Computed values

Task: estimate the r2SCAN+D3 result for InKO₆Te₂ in #62.
Answer: volume 16 Å³ per atom
Experiment gives InKO6Te2 (Pnma) a volume of 16.01 Å³/atom (298 K, diffraction).

Q: What does vdW-DF-cx give for NaO₁₀Te₄Y in #133?
A: The volume is 17 Å³ per atom.
Measurements on it find a volume of 16.82 Å³/atom (298 K, diffraction).

Q: What does r²SCAN give for ilmenite FeO₃Ti in #148?
A: The volume is 10 Å³ per atom.
As measured, it has a volume of 10.53 Å³/atom (diffraction).

Q: What does revTPSS give for L21 AlNi₂Zr?
A: The volume is 14 Å³ per atom.

Q: What does r2SCANh give for PdSn₂ in #142?
A: The volume is 22 Å³ per atom.
Experiment gives PdSn2 (I41/acd) a volume of 21.37 Å³/atom (diffraction).

Task: estimate the rVV10 result for CaF₃Rb in #221.
Answer: volume 18 Å³ per atom
Experimentally, it has a volume of 17.56 Å³/atom (diffraction).

Task: estimate the LDA result for double perovskite O₆Sr₂TaY.
Answer: volume 13 Å³ per atom
In experiments on it, the volume is 14.04 Å³/atom (293 K, diffraction).

Task: estimate the PBE result for Lu₅Sn₃ in #193.
Answer: volume 27 Å³ per atom

Task: estimate the BEEF-vdW result for vacancy-ordered double perovskite Br₆Rb₂Sn in #225.
Answer: volume 38 Å³ per atom

Q: What does HSE06+D3 give for Ba₄Cu₃Ge₂₀ in #223?
A: The volume is 22 Å³ per atom.
As measured, it has a volume of 22.53 Å³/atom (diffraction).

Q: What does rVV10 give for S₃TaTl in #62?
A: The volume is 24 Å³ per atom.
Measurements on it find a volume of 22.97 Å³/atom (diffraction).

Task: estimate the LAK result for kesterite Cu₂GeS₄Zn.
Answer: volume 19 Å³ per atom

Task: estimate the r2SCANh result for FeSi-type OsSi in P213.
Answer: volume 13 Å³ per atom
In the lab, it shows a volume of 13.22 Å³/atom (diffraction).

Q: What does vdW-DF-cx give for GeRh in #62?
A: The volume is 15 Å³ per atom.
In experiments on it, the volume is 15.01 Å³/atom (diffraction).

Q: What does r2SCANh give for ilmenite BiNaO₃ in #148?
A: The volume is 14 Å³ per atom.
Experiment gives BiNaO3 (R-3) a volume of 14.31 Å³/atom (diffraction).

Task: estimate the rev-vdW-DF2 result for AsNb₂Rb₃Se₁₁ in #9.
Answer: volume 29 Å³ per atom
In experiments on it, the volume is 29.12 Å³/atom (diffraction).

Task: estimate the BEEF-vdW result for B2 IrAl in Pm-3m.
Answer: volume 14 Å³ per atom

Q: What does optB88-vdW give for B₂Fe₂O₅ in #2?
A: The volume is 10 Å³ per atom.

Task: estimate the revPBE result for CsIO3 in R3m.
Answer: volume 26 Å³ per atom
As measured, it has a volume of 20.37 Å³/atom (296 K, diffraction).

Q: What does r2SCAN+D3 give for B₂Mg₃O₆ in #58?
A: The volume is 9 Å³ per atom.
As measured, it has a volume of 9.29 Å³/atom (diffraction).

Q: What does HSE06 give for bytízite (Cu₃SbSe₃)?
A: The volume is 21 Å³ per atom.
In experiments on it, the volume is 20.70 Å³/atom (diffraction).

Q: What does HSEsol give for antifluorite K₂Te?
A: The volume is 44 Å³ per atom.
Experimentally, it has a volume of 46.50 Å³/atom (diffraction).

Q: What does r²SCAN give for N₈Si₅Sr₂ in #31?
A: The volume is 12 Å³ per atom.

Q: What does HSE06 give for Ba₂InSmTe₅ in #36?
A: The volume is 37 Å³ per atom.
In experiments on it, the volume is 35.76 Å³/atom (153 K, diffraction).